Simulation summary

In the lab, ZnSe (F-43m) shows an electron mass of 0.13 m_e. zinc-blende ZnSe (F-43m) was studied in r2SCAN, where its electron effective mass m* equals 0.13 mₑ. As measured, Al0.5In0.5N (alloy, wurtzite, P63mc) has an optical gap of 2.56 eV (film, sputtered on sapphire, degenerate n-type 10^20-10^21 cm-3, Burstein-Moss shifted). Within HSE06, InAlN2 (P3m1) is found to have a calculated band gap Eg of 1.56 eV.